DFT results

| compound | symmetry | case | functional | remark | result | experiment |
|---|---|---|---|---|---|---|
| RuTiSr<sub>2</sub>O<sub>6</sub> | P4/mmm, no. 123 | pressurized to 6 GPa | optB88-vdW | doubtful | degree of spin polarisation around E<sub>F</sub> 19.41 %; highest spin magnetic moment among all atomic sites 0.396 μB | - |
| L12 Ni3Ge | Pm-3m | on the lattice of Ni3Si | MS2 | - | Fermi velocity averaged over the Fermi surface 2.008 10⁵ m/s; highest spin magnetic moment among all atomic sites 0.096 μB | - |
| ordered Mo<sub>0.5</sub>W<sub>0.5</sub>O<sub>3</sub> | P4mm, no. 99 | -1.5% [100] uniaxial strain | GGA-PBEsol | doubtful | d<sub>min</sub>(O–first shell) 1.699 Å | - |
| MoPt2 | Immm | +1.2% biaxial strain in the (001) plane | GGA-PBE | - | first-shell Pt bond distance (max.) 2.839 Å; out-of-plane strain normal to (001) -0.760 % | - |
| fcc Mg | - | - | GGA-PBE | - | V/N 23.1 Å³ per atom | Mg (P63/mmc): volume 23.79 Å³/atom (diffraction) |
| A15 PtNb<sub>3</sub> | - | pressurized to 8 GPa | GGA-PBEsol | - | lattice parameter a 5.070 Å; mass density 12.07 g/cm^3; average nearest-neighbour interatomic distance 2.610 Å; d<sub>min</sub>(Pt–first shell) 2.834 Å; first-shell Pt bond distance (max.) 2.834 Å; volumetric change -3.277 % | PtNb3 (Pm-3n) at ambient pressure: a = 5.153 Å, density 11.5 g/cm³ |
| ordered Sn<sub>0.75</sub>Ge<sub>0.25</sub>O<sub>2</sub> | P2, no. 3 | +1% [010] uniaxial strain | HSE06@PBE | - | calculated min. direct gap 3.007 eV | - |
| Mo<sub>2</sub>WNb | Cmm2, no. 35 | - | GGA-PBEsol | - | calculated band gap E<sub>g</sub> 0.00 eV | - |